DFT results

Calculations on a neutral missing O atom in AgF4LiO4V2 (space group P2/c, no. 13) with HSE06+D3 yield a vacancy-induced change in total magnetic moment of 2 Bohr magnetons.

With r²SCAN, harmonic, we obtain for GeOsZr (space group P-62m, no. 189) (at: L) a min ω_opt(Γ) (r2SCAN, < 0 if imaginary) of 52 cm-1, a r2SCAN frequency of the highest-lying Γ phonon before the LO-TO correction of 283 cm-1, a lowest phonon frequency at cell-doubling wave vectors from r2SCAN (negative values denote imaginary modes) of -67 cm-1, a frequency of the leading phonon instability in r²SCAN (negative, 0 if no mode is unstable) of -67 cm-1, an ω_max (r2SCAN) of 290 cm-1 and a frequency of the lowest-lying L-point phonon mode with the r²SCAN functional (negative if unstable) of -67 cm-1.

Calculations on Mg3CoCr8F48 (space group P-1) with r²SCAN+rVV10 (remark: the magnetic order is undecided) yield a magnetization M of 0.08 μB per atom.

With r²SCAN, we obtain for GeNi3Y4 (space group Pmm2, no. 25) a spin polarization P of the electric current (P < 0 for minority spin) of 0.00 %, an ωp,min over all directions of 1.70 eV, a ħω_p (largest principal component) of 3.45 eV, a ρ × λ of 20.4 10⁻¹⁶ Ω m², a best-axis resistivity scaling figure of merit ρ0 × λ of 15.5 10⁻¹⁶ Ω m² and a worst-axis ρλ product of 51.2 10⁻¹⁶ Ω m².

Calculations on the (111) surface of TiZnAl2 (space group P4/mmm) with r²SCAN (remark: on (111), N next to Al and Ti, H to Ti) yield a dissociation barrier of adsorbed NH3 (r2SCAN) of 1.00 eV, a ΔE‡_diss from NH3(g) (r²SCAN) of 0.24 eV and a DFT-r2SCAN transition-state energy for bond cleavage in NH3 of 0.24 eV.

Calculations on a neutral missing O atom in anti-CdI2-type OTi2 with r²SCAN yield a vacancy-induced change in total magnetic moment of 0.00 Bohr magnetons.

Calculations on BrMg2O4V (space group Pbcm, no. 57) with r²SCAN yield a theoretical density of 3.26 g/cm³, a decomposition energy (negative if stable) of 40 meV atom⁻¹ and a cohesive energy per atom of 5.19 eV/atom.

With a calculation of effective masses (r²SCAN on HSE06's structure, without spin-orbit coupling), we obtain for chalcopyrite BeGeP2 an electron effective mass in the lightest direction of 0.34 mₑ, a largest principal value of the conduction-band effective mass tensor of 0.65 mₑ, a conduction-band density of states effective mass of 0.61 mₑ, an energy separation to the next conduction band at the CBM of 0.16 eV, a minimum interband spacing to the next-higher band over near-edge electron states of 0.00 eV and an energy of the lowest opposite-spin conduction state above the conduction band minimum of 0.00 eV.

With r²SCAN+rVV10, we obtain for GeIn2S (space group I-42d, no. 122) a computed E_gap of 0.40 eV.

Calculations on wurtzite MnO with r²SCAN+U yield a max. atomic moment of 4.01 Bohr magnetons, a magnetisation μ0M of 0.00 T and an energy of the lowest non-ferromagnetic order relative to the ferromagnetic state of -139 meV per magnetic atom. In the lab, MnO (Fm-3m) shows an ordered moment of 4.61 μB (for Mn, at 2 K, by neutron diffraction, on a powder).

With HSE06, we obtain for O10Sn4Ti (space group P-42_1m, no. 113) a magnetization M of 0.00 μB per atom.

Calculations on Sc2AsSe (space group P63/mmc) with HSE06 yield a computed E_gap of 0.00 eV.

With r²SCANh, we obtain for BaPdS2 (space group Cmcm, no. 63) an average volume per atom of 25.8 Å³ per atom.

Calculations on BaCaF7Ga (space group P2_1/c, no. 14) with r²SCAN yield a theoretical density of 4.55 g/cm³, a decomposition energy (negative if stable) of -2 meV atom⁻¹ and a cohesive energy per atom of 5.06 eV/atom.

With r²SCAN, we obtain for Be2GeSiAs4 (space group I-4) an average volume per atom of 19.4 Å³ per atom.

With r²SCAN+rVV10, we obtain for monoclinic perovskite BiO3Sc an average volume per atom of 13.6 Å³ per atom. In experiments on BiO3Sc (C2), the volume is 13.73 Å³/atom (diffraction).

Calculations on GdBiTe3 (space group R3m) with r²SCAN+rVV10 yield a B0 of 30 GPa.

With r²SCAN, we obtain for Co5FeGa4 (space group R-3m, no. 166) a theoretical density of 9.01 g/cm³, a decomposition energy (negative if stable) of 13 meV atom⁻¹, a cohesive energy per atom of 4.17 eV/atom and a D(EF) of 0.29 per eV per atom.

With r²SCAN, we obtain for NbO4Ru (space group I4_1md, no. 109) a theoretical density of 6.39 g/cm³, a decomposition energy (negative if stable) of 18 meV atom⁻¹, a cohesive energy per atom of 6.13 eV/atom and a D(EF) of 0.11 per eV per atom.

With r²SCAN+rVV10, we obtain for orthorhombic Cs2MoO4 a ΔHf of -2.32 eV/atom. Experimentally, it has a formation enthalpy of -1514.6 kJ/mol.

With r²SCAN, we obtain for Hf12O32OsSn3 (space group C2, no. 5) a ΔHf of -3.21 eV/atom.

Calculations on the (201) surface of Pb2HfF8 (space group C2/m) with r²SCAN yield a surface energy σ of 0.25 J/m^2.

Calculations on Al20ScV2 (space group Fd-3m, no. 227) with r²SCAN, from the Fermi surface yield a mean plasma energy ħω_p of 2.61 eV.

With r²SCAN, we obtain for CuIn3Se5 (space group P1, no. 1) (temperature: 300, carriers: electrons, doping: 19) a best-to-worst-axis S²σ ratio at 300 K from AMSET, at the electron concentration that maximizes the best-axis S²σ of 1.2, a zT_max (n-type, 300 K, assumed κ_lat) of 0.17, a deformation potential Ξ of the conduction band of 2.5 eV and a high-frequency dielectric constant used as input to AMSET of 8.6.

Calculations on Ho2O7V2 (space group Fd-3m, no. 227) with r²SCAN yield a B0 of 217 GPa.

Calculations on Hf5N2 (22-1) (space group C2/c, no. 15) with LDA yield a work function φ of 4.14 eV.

With r²SCAN, we obtain for the (411) surface of AcAl12 (space group I4/mmm) a surface energy σ of 0.98 J/m^2.

Calculations on BaKO4V (space group Pnma, no. 62) with HSE06 yield a computed min. direct gap of 5.66 eV.

Calculations on BaCu9Ge4 (001) (space group I4/mcm, no. 140) with RPBE yield an E_ads(H) from RPBE of -0.13 eV, an E_ads(S) from RPBE of -0.99 eV and a DFT-RPBE ΔΔE_ads(H − S) of 0.86 eV.

Calculations on Ir6O36TlY17 (space group P1, no. 1) with r²SCAN yield a theoretical density of 6.93 g/cm³, a decomposition energy (negative if stable) of 86 meV atom⁻¹ and a cohesive energy per atom of 6.54 eV/atom.

With r²SCAN+U+rVV10, we obtain for Pb5Ti5O14 (space group P1) a theoretical density of 7.92 g/cm³ and a decomposition energy (negative if stable) of 107 meV atom⁻¹.

Calculations on F6NbTl (space group R-3, no. 148) with HSE06 yield a computed min. direct gap of 5.26 eV and a computed electronic band gap Eg with SOC included of 5.23 eV.